{"compound": "ordered Mg0.5Zn0.5O", "space_group": "Cm", "method": "r2SCAN", "hole effective mass (harmonic mean over directions) [m_e]": 1.111}
{"compound": "Ni2NBr", "space_group": "P-6m2", "method": "r2SCAN", "remark": "doubtful", "ΔHf [eV per atom]": 0.4}
{"compound": "Sn4LiNaO6", "space_group": "P-3m1", "method": "r2SCAN", "density of states within about 0.4 eV of the Fermi energy [states/eV per atom]": 0.232}
{"compound": "Ni2CoFe", "space_group": "Fm-3m", "method": "r2SCAN+rVV10", "net spin moment [Bohr magnetons per atom]": 1.6}
{"compound": "HfVTi2O8", "space_group": "Cmm2", "method": "optB86b-vdW", "net spin moment [Bohr magnetons per atom]": 0.1}
{"compound": "MnHfO3", "space_group": "R3c", "system": "+0.75% biaxial strain in the (0001) plane", "method": "PBE", "average electron effective mass [m_e]": 0.92}
{"compound": "Bi2Te3", "space_group": "R-3m", "method": "PBE+D3(BJ)", "remark": "doubtful: the gap is so narrow that the bands may be inverted", "hole effective mass (harmonic mean over directions) [m_e]": 0.066, "lab value": "hole mass 0.21 m_e (300 K)"}
{"compound": "ZnSe", "space_group": "F-43m", "system": "on the lattice of ZnS", "method": "PBE", "remark": "without LO-TO splitting", "highest phonon wavenumber at q = 0 (without LO–TO splitting) [cm-1]": 252, "lab value": "unstrained ZnSe (zinc blende, F-43m): highest zone-centre phonon 205 cm⁻¹ (powder, 300 K, Raman scattering)"}
{"compound": "Si", "space_group": "Ia-3", "method": "TPSS", "mean atomic volume [Å³ per atom]": 18, "lab value": "volume 18.26 Å³/atom (diffraction)"}
{"compound": "ThCr2Si2-type Co2TlS2", "space_group": "I4/mmm", "method": "vdW-DF-cx", "density of states within about 0.2 eV of the Fermi energy [states/eV per atom]": 0.716, "spin polarisation in the vicinity of the Fermi level [%]": 19.70, "largest atomic spin magnetic moment [μB]": 0.732, "lab value": "ordered moment 0.82 μB (for Co, saturated moment per Co)"}
{"compound": "Ta6O", "space_group": "C2/m", "method": "PBE", "density of states within about 0.2 eV of the Fermi energy [states/eV per atom]": 0.520}
{"compound": "Fe", "space_group": "Fm-3m", "method": "PBE", "remark": "doubtful", "mean atomic volume [Å³ per atom]": 10, "lab value": "volume 11.58 Å³/atom (diffraction)"}
{"compound": "Pt2WO6", "system": "2D form", "method": "RPBE", "electron work function [eV]": 6.9}
{"compound": "Ru3WTi2", "space_group": "Cmmm", "system": "ε_[100] = -0.5%, uniaxial", "method": "PBE", "mean atomic volume [Å³ per atom]": 15}
{"compound": "ordered Ta0.5Nb0.5P", "space_group": "Pmm2", "method": "SevenNet-0 (machine-learned potential)", "mean atomic volume [Å³ per atom]": 16}
{"compound": "ordered ZnS0.5Se0.5", "space_group": "Cm", "system": "sheared by +1.8% between the [001] and [010] axes", "method": "PET-OMat-S (machine-learned potential)", "E(ε) − E(0) [meV/atom]": 0.601, "shear stress [GPa]": 0.499}
{"compound": "Zr2HfSr3O9", "space_group": "Cmmm", "method": "r2SCAN", "mean atomic volume [Å³ per atom]": 14}
{"compound": "α-LiSiNO", "method": "PBE", "mean atomic volume [Å³ per atom]": 10}
{"compound": "ordered HgS0.25Se0.75", "space_group": "P3m1", "method": "PET-MAD-S 1.6 (machine-learned potential)", "softest optical mode frequency at q = 0 (negative if unstable) [cm-1]": 21.57}
{"compound": "Ga5InN6", "space_group": "Cm", "system": "biaxially strained by +1% in the (001) plane", "method": "PBE", "mean atomic volume [Å³ per atom]": 13}
{"compound": "TiZrBa2O6", "space_group": "P4/mmm", "system": "biaxially strained by -2.4% in the (110) plane, cell otherwise fixed", "method": "PBE", "calculated direct gap Eg,dir [eV]": 2.406}
{"compound": "V2MnCoBi2", "space_group": "R3m", "method": "PBE", "bulk modulus B0 [GPa]": 132}
{"compound": "VCl2", "space_group": "C2/m", "system": "biaxially strained by -3% in the (001) plane", "method": "PBE+D3(BJ)", "remark": "doubtful", "hole effective mass (harmonic mean over directions) [m_e]": 5.990}
{"compound": "Co3Au", "space_group": "Pm-3m", "system": "+4.5% uniaxial strain along [111]", "method": "r2SCAN", "density of states within about 0.2 eV of the Fermi energy [states/eV per atom]": 0.684, "Fermi velocity averaged over the Fermi surface [10⁵ m/s]": 3.780, "spin polarisation in the vicinity of the Fermi level [%]": -61.84, "largest atomic spin magnetic moment [μB]": 1.965}
{"compound": "HfSiO4", "space_group": "C2/m", "system": "same cell size and shape as HfTiO4", "method": "PBE", "softest optical mode frequency at q = 0 (negative if unstable) [cm-1]": -272.2}
{"compound": "TaLaPb2O6", "space_group": "R-3", "system": "same cell size and shape as Ba2LaTaO6", "method": "HSE06@PBE", "calculated E_gap [eV]": 4.2}
{"compound": "HfZr3W2N6", "space_group": "P-3m1", "method": "MACE-MPA-0 (machine-learned potential)", "mean atomic volume [Å³ per atom]": 12}
{"compound": "L12 AgPt3", "space_group": "Pm-3m", "system": "-3% uniaxial strain along [001]", "method": "PBEsol", "density of states within about 0.2 eV of the Fermi energy [states/eV per atom]": 0.894, "Fermi velocity averaged over the Fermi surface [10⁵ m/s]": 4.286, "E(ε) − E(0) [meV/atom]": 5.124, "axial stress under uniaxial loading (tensile positive) [GPa]": -3.376}
{"compound": "rutile NbO2", "space_group": "P42/mnm", "method": "PET-OMat-S (machine-learned potential)", "mean atomic volume [Å³ per atom]": 12, "lab value": "NbO2 (I41/a): volume 11.69 Å³/atom (diffraction)"}
{"compound": "TiZrSr2O6", "space_group": "P4/mcc", "system": "biaxially strained by +1% in the (001) plane", "method": "optB88-vdW", "mean atomic volume [Å³ per atom]": 13}
{"compound": "SnPbO2", "space_group": "P21/m", "method": "PBE+D3(BJ)", "mean atomic volume [Å³ per atom]": 19}
{"compound": "PtMo", "space_group": "P-6m2", "system": "biaxially strained by -1% in the (0001) plane", "method": "PET-OMat-S (machine-learned potential)", "softest optical mode frequency at q = 0 (negative if unstable) [cm-1]": 141.0}